Computed values

1. Ge2Bi2Se2Te3 (Cm): MACE-MPA-0 (machine-learned potential) volume 32 Å^3/atom
2. ZnTe: MACE-MPA-0 (machine-learned potential) volume 30 Å^3/atom [expt.: volume = 28.22 Å³/atom (diffraction)]
3. AlB3N3P (Pmm2), at 3 GPa: GFN1-xTB (tight binding) volume 11 Å^3/atom
4. SnSi3 (Fmm2), uniaxial strain ∥ [001]: +2%: GGA-PBEsol volume 25 Å^3/atom
5. Sr2ZrTiO6 (Fm-3m), uniaxial strain ∥ [111]: +3%: GGA-PBEsol volume 13 Å^3/atom
6. Sc4Mn7Al (P-3m1), uniaxial strain ∥ [11-20]: -3%: GGA-PBEsol volume 14 Å^3/atom
7. Li2Ga (Cmcm), biaxially strained by +1.5% in the (010) plane: PET-OMat-S (machine-learned potential) volume 16 Å^3/atom [expt.: unstrained Li2Ga (Cmcm): volume = 15.83 Å³/atom (diffraction)]
8. Rb2TeCl6 (Fm-3m), at 1 GPa: PET-OMAD-S (machine-learned potential) volume 28 Å^3/atom [expt.: Rb2TeCl6 (Fm-3m) at ambient pressure: volume = 29.66 Å³/atom (diffraction)]
9. Ti2CuAl (Cmmm), at 4 GPa: optB88-vdW volume 15 Å^3/atom
10. Li2CO3 (P63/mcm): GGA-PBEsol volume 8 Å^3/atom [expt.: Li2CO3 (C2/c): volume = 9.74 Å³/atom (diffraction)]
11. Ta2WCN2 (Pm): GGA-PBEsol volume 11 Å^3/atom
12. TaMo5N6 (C2/m): GGA-PBE volume 10 Å^3/atom
13. Sn3Si2Ge5 (R3m), uniaxial strain ∥ [0001]: +0.8%: GGA-PBE volume 27 Å^3/atom
14. Mo: r²SCAN volume 16 Å^3/atom [expt.: volume = 15.59 Å³/atom (diffraction)]
15. SnSi11 (Cm): r²SCAN volume 23 Å^3/atom
16. rock-salt InN (Fm-3m): GGA-PBE volume 13 Å^3/atom [expt.: InN (P63mc): volume = 15.39 Å³/atom (diffraction)]